We ran HSE06 hybrid DFT on AsBa2O3S3Sc in Fmm2, No. 42 and found that its calculated bandgap energy is 2.20 eV. We ran vdW-DF-cx on BaSrTa2O6 in P4/mmm (+3.6% shear strain between [001] and [110]) and found that its density of electronic states g(E) within roughly 0.2 eV on either side of the Fermi level is 0.239 states/eV per atom, its E_strain is 3.673 meV/atom and its shear stress is 2.528 GPa. When CuCNSe in R3m is calculated with r2SCAN meta-GGA, the mass density is 3.579 g/cm3, the average distance from each atom to its closest neighbor is 1.511 Å, the lattice parameter a is 4.014 Å, the unit-cell edge length c is 16.81 Å and the average distance from the Se site to its first coordination shell is 1.823 Å. When Ta2GaC MAX phase in P63/mmc (-1.2% uniaxial strain along [1-100]) is calculated with r2SCAN meta-GGA (remark: without LO-TO splitting), the highest phonon wavenumber at q = 0 (without LO–TO splitting) is 680 cm^-1. We ran DFT-LDA on PdPt3Sn4 in Pm, No. 6 (remark: doubtful: it includes the strain energy of another functional's geometry) and found that its ΔE_mix vs. Pnma PdSn and Pnma PtSn is -7.387 meV/atom. We ran r2SCAN meta-GGA on HfIn2Sn in I-4m2 and found that its cell volume per atom is 22.4 Å³ per atom. When NVZr2 in Immm, No. 71 is calculated with PET-MAD-S 1.6 (machine-learned potential) (remark: without LO-TO splitting), the highest phonon wavenumber at q = 0 (without LO–TO splitting) is 704 cm^-1. When AlB3N3Sb in R3m, No. 160 is calculated with LAK (remark: doubtful: it includes the strain energy of another functional's geometry), the formation energy from the elements is -0.15 eV/atom. We ran vdW-DF3-opt1 on CdPbS3Sn in P3m1, No. 156 ((0001) biaxial strain, ε = +1.5%) and found that its cell volume per atom is 23.5 Å³ per atom. We ran r2SCAN meta-GGA on AuGaSn in F-43m, No. 216 and found that its density of electronic states g(E) within roughly 0.2 eV on either side of the Fermi level is 0.311 states/eV per atom, its average band velocity magnitude at E_F is 11.32 10⁵ m/s, its G_VRH is 13.00 GPa, its aggregate Young's modulus Y (VRH) is 36.95 GPa, its elastic stiffness constant C11 is 95.56 GPa and its elastic stiffness constant C12 is 70.19 GPa. When NaCl-type MgSe ((110) biaxial strain, ε = +4.5%) is calculated with r2SCAN meta-GGA, the calculated smallest direct gap is 2.634 eV. In the lab, unstrained MgSe (zincblende, F-43m) shows a band gap of 4.0 eV. When V3Mo2 in I4/mmm is calculated with HSE12+SOC, the cell volume per atom is 13.8 Å³ per atom. When NaAlAsH in P63mc is calculated with DFT (PBEsol), the elastic stiffness constant C33 is 41.50 GPa, the elastic stiffness constant C44 is 20.14 GPa, the ν_H is 0.223, the v_L (polycrystal) is 4.997 km/s, the v_t (polycrystal) is 2.982 km/s and the Debye temperature from elastic constants is 371.6 K. When ordered Si0.25Ge0.75O2 in C2/m, No. 12 is calculated with r2SCAN meta-GGA, the calculated bandgap energy is 3.22 eV. We ran r2SCAN meta-GGA on Ag10InSn in C2/m, No. 12 ((001) biaxial strain, ε = +1.5%) and found that its cell volume per atom is 18.2 Å³ per atom. When TaNb2Sb3 in Imm2 (at 1.5 GPa) is calculated with r2SCAN meta-GGA, the lattice parameter a is 3.713 Å, the b is 3.714 Å, the unit-cell edge length c is 36.52 Å, the mass density is 9.653 g/cm3, the average distance from each atom to its closest neighbor is 2.783 Å and the d_min(Sb–first shell) is 2.777 Å. When chalcostibite CuS2Sb in Pnma, No. 62 ((001) biaxial strain, ε = -0.8%) is calculated with DFT (PBEsol) (remark: without LO-TO splitting), the highest phonon wavenumber at q = 0 (without LO–TO splitting) is 347 cm^-1. When CuS2Sb (chalcostibite, Pnma) is measured, the highest zone-centre phonon is 335 cm⁻¹ (film, Raman). We ran WC on ordered Mg0.4Cd0.6Se0.6S0.4 in Cm, No. 8 and found that its hole effective mass (harmonic mean over directions) is 0.351 m_0. We ran PET-OMAD-S (machine-learned potential) on MoP4TaW2 in P3m1, No. 156 and found that its bulk modulus K is 224 GPa. When AuTi3 in Cmcm, No. 63 is calculated with HSE06 hybrid DFT, the calculated bandgap energy is 0.00 eV. Experimentally, AuTi3 (A15, Pm-3n) has a band gap of 0 eV (a metal, no gap). We ran HSE06 hybrid DFT on CaO6Pd2Ra in P3m1, No. 156 and found that its formation energy from the elements is -1.34 eV/atom. We ran HSE06 hybrid DFT on Mg2Pb3 in R-3m, No. 166 and found that its lowest Γ-point phonon frequency excluding acoustic modes (imaginary reported as negative) is 17.59 cm^-1. We ran DFT (PBEsol) on Zn2Y2Cu2As3P in Cm (-1% biaxial strain in the (001) plane) and found that its cell volume per atom is 18.3 Å³ per atom. When LiNaMoO4 in I-4 is calculated with BEEF-vdW (remark: without LO-TO splitting), the highest phonon wavenumber at q = 0 (without LO–TO splitting) is 866 cm^-1.